Calculated properties

inverse perovskite Ca3SnO, uniaxial strain ε = +0.75% along [001] / DFT (PBE) / calculated band gap E_g 0.00 eV
tetragonal CaFCl (P4/nmm) / PBEsol0 / calculated smallest valence-to-conduction band gap at the same k-point 7.802 eV
SiC (R3m) / MACE-MPA-0 (machine-learned potential) (remark: without LO-TO splitting) / highest optical phonon frequency at Γ 957 cm-1 [experiment: SiC (3-layer polytype, F-43m): highest zone-centre phonon 795 cm⁻¹ (Raman)]
rhombohedral HfSi4C5 (R3m) / PET-MAD-S 1.6 (machine-learned potential) / formation energy per atom -0.22 eV atom⁻¹
monoclinic YScGa4N6 (Cm), +2.4% isotropic strain within the (001) plane / DFT (PBE) / electron band mass 0.40 m₀
BaCl2 (Pnma), -1.5% biaxial strain in the (100) plane / DFT (PBEsol) / minimum optical phonon frequency ω_min at the Γ point (imaginary modes negative) 35.75 cm-1 / mean electronic dielectric constant ε_∞ 3.427 / static refractive index n(0) averaged over directions 1.851 [experiment: unstrained BaCl2 (α, Pnma): refractive index 1.73 (at 589 nm)]
monoclinic Pb3Se2Te (C2/c), -2.4% isotropic strain within the (100) plane / DFT (PBE) / distance from tellurium to the furthest atom in its first coordination sphere 3.240 Å / (100) out-of-plane strain 2.511 %
trigonal Cs2NaBr3 (P-3m1) / PET-MAD-S 1.6 (machine-learned potential) / formation energy per atom -2.01 eV atom⁻¹